{"compound": "monoclinic Ag2In2Te3S", "space_group": "C2", "method": "HSE06+SOC", "Seebeck coefficient along the most conductive principal axis at 600 K without doping [uV/K]": -460, "Seebeck coefficient along the most conductive principal axis at 900 K without doping [uV/K]": -334, "intrinsic Seebeck coefficient along the second most conductive axis at 600 K [uV/K]": -575, "intrinsic Seebeck coefficient along the second most conductive axis at 900 K [uV/K]": -383, "intrinsic Seebeck coefficient along the least conductive principal axis at 600 K [uV/K]": -642, "intrinsic Seebeck coefficient along the least conductive principal axis at 900 K [uV/K]": -426}
{"compound": "RbKCa2Sb2", "space_group": "P4mm", "method": "r2SCAN+rVV10", "per-axis rms displacement of Rb atoms from equilibrium at 298 K [Å]": 0.181, "per-axis rms displacement of K atoms from equilibrium at 298 K [Å]": 0.212, "per-axis rms displacement of Ca atoms from equilibrium at 298 K [Å]": 0.126, "per-axis rms displacement of Sb atoms from equilibrium at 298 K [Å]": 0.126}
{"compound": "CaB6", "space_group": "Pm-3m", "method": "r²SCAN", "wavenumber shift per unit pressure of the highest-lying mode [cm-1/GPa]": 10.8, "−∂ln ν/∂ln V for the topmost phonon mode": 1.31, "minimum mode Grüneisen parameter for frequencies at or above 50 cm-1": 0.04, "incompressibility [GPa]": 155, "measured": "bulk modulus 170 GPa (powder, synchrotron XRD in a diamond anvil cell at room temperature)"}
{"compound": "tetragonal GeS2 (germanium disulfide)", "space_group": "I-42d", "system": "S 2p, reference: 2H-TaS2, in space group 194", "method": "r²SCAN", "core-electron binding energy (CEBE) measured from the VB top [eV]": 160.88, "shift in binding energy [eV]": 0.07, "initial-state contribution to the core-level shift [eV]": -0.64, "final-state contribution to the core-level shift [eV]": 0.70}
{"compound": "orthorhombic rhenium phosphide ReP3", "space_group": "Pnma", "system": "hole carriers", "method": "r2SCAN+SOC", "remark": "The undoped crystal's own electrons and holes change the coefficient by 10 μV/K or more up to 10¹⁸ per cm³ at 300 K, up to 10²⁰ at 600 K and up to 10²⁰ at 900 K, and the second set's often at heavier doping and lower temperature too. Those values, of which some even have their sign reversed, hang on the gap, and on giving electrons and holes the same relaxation time. r2SCAN usually makes a gap too narrow. HSE06 gives these bands a gap of 0.39 eV", "(PF/τ)_max (300 K) [×10¹⁰ W/(m K² s)]": 3.3, "(PF/τ)_max (600 K) [×10¹⁰ W/(m K² s)]": 11, "(PF/τ)_max (900 K) [×10¹⁰ W/(m K² s)]": 22}
{"compound": "monoclinic Sr2Cu(OH)6 (strontium hexahydroxocuprate(II))", "space_group": "P21/c", "method": "r²SCAN", "u_rms(Sr) along a at 298 K [Å]": 0.096, "√⟨u_b²⟩ of Sr at 298 K [Å]": 0.086, "Sr c-axis RMS displacement at 298 K [Å]": 0.094, "u_rms(Cu) along a at 298 K [Å]": 0.098, "√⟨u_b²⟩ of Cu at 298 K [Å]": 0.088, "Cu c-axis RMS displacement at 298 K [Å]": 0.086}
{"compound": "Bi12SnO20", "space_group": "I23", "system": "electrons", "method": "r2SCAN+SOC", "thermopower at 900 K for a doping level of 1e+18 cm⁻³ [uV/K]": -681, "thermopower at 900 K for a doping level of 1e+19 cm⁻³ [uV/K]": -483, "thermopower at 900 K for a doping level of 1e+20 cm⁻³ [uV/K]": -287, "thermopower at 900 K for a doping level of 1e+21 cm⁻³ [uV/K]": -107}
{"compound": "monoclinic BiAl(BO3)2", "space_group": "C2", "method": "r²SCAN", "frequency of the strongest IR mode [cm-1]": 1375, "integrated IR intensity (strongest peak) [km/mol]": 2597, "total infrared intensity [km/mol]": 8919, "frequency of the highest polar LO mode [cm-1]": 1492}